Simulation summary

1. CdI2-type HfS2, -2% strain applied along the [1-100] axis: PBE+D3(BJ) static permittivity 31.1; vs lab value: unstrained HfS2 (CdI2 type, P-3m1): static permittivity 23.1 (in the basal plane, 298 K, from oscillator fit to reflectance, infrared reflectance)
2. W2Mo3 (space group C2/m), +2% uniaxial strain along [001], other dimensions held: PET-OMAD-S (machine-learned potential) energy relative to the unstrained cell 7.448 meV/atom, uniaxial stress, positive in tension 7.430 GPa
3. Ga2NP (space group P-6m2): HSE06 hybrid DFT (remark: doubtful: the step to a band edge, which was taken from another method's bands, may not hold here) calculated band gap 0.00 eV
4. VReS4, 2D sheet, uniaxial strain of +3% parallel to the shortest primitive vector: r2SCAN meta-GGA ionization energy 5.75 eV
5. hcp Zn (space group P6_3/mmc): PET-OMat-S (machine-learned potential) (remark: doubtful: it relaxed to a cell whose proportions differ from the given one's by over 8%) volume 15.1 Å³/atom; vs lab value: volume 15.21 Å³/atom (diffraction)
6. ordered Ge0.625Si0.375 (space group P3m1), uniaxial ε_[11-20] = +1%, ε_⊥ = 0: PW91 energy relative to the unstrained cell 1.013 meV/atom, uniaxial stress, positive in tension 1.437 GPa
7. CdSnO3 (space group Cm): MACE-MPA-0 (machine-learned potential) (remark: without LO-TO splitting) top optical phonon 614 cm-1
8. MgGeO2 (space group Cmc2_1): rev-vdW-DF2 hole mass (harmonic mean over directions) 0.968 m_e
9. Ca2SnZrO6 (space group Fm-3m), under an applied pressure of 20 GPa: DFT (PBEsol) calculated band gap 4.46 eV
10. Nb2O5 (space group Cmmm): DFT (PBEsol) calculated smallest direct gap 2.185 eV; vs lab value: Nb2O5 (orthorhombic, Pbam): band gap 3.5 eV
11. AlTaCo6 (space group P4/mmm): r2SCAN meta-GGA (remark: doubtful: it includes the strain energy of another functional's geometry) energy of formation -0.09 eV/atom
12. B1 ZnS: PET-MAD-S 1.6+D3(BJ) (machine-learned potential) energy of formation -0.78 eV/atom; vs lab value: ZnS (F-43m): formation enthalpy -206 kJ/mol, or -1.07 eV/atom (298 K, thermochemical tables)
13. rutile GeO2 (space group P42/mnm), -2% uniaxial strain along [100]: mBJ calculated band gap 3.61 eV; vs lab value: unstrained GeO2 (rutile, P42/mnm): band gap 4.6 eV (single crystal, spectroscopic ellipsometry)
14. TiNbRu4IrAl3 (space group Amm2), -2.25% equibiaxial strain in (100), other strain components zero: r2SCAN meta-GGA energy relative to the unstrained cell 26.98 meV/atom, mean in-plane stress, positive in tension -13.76 GPa
15. MgCdZn2O4 (space group P3m1), biaxially strained by +0.75% in the (0001) plane: DFT (PBE) volume 13.5 Å³/atom
16. FeCoPdAu (space group Pmmm): DFT (PBEsol) net moment 1.29 μB/atom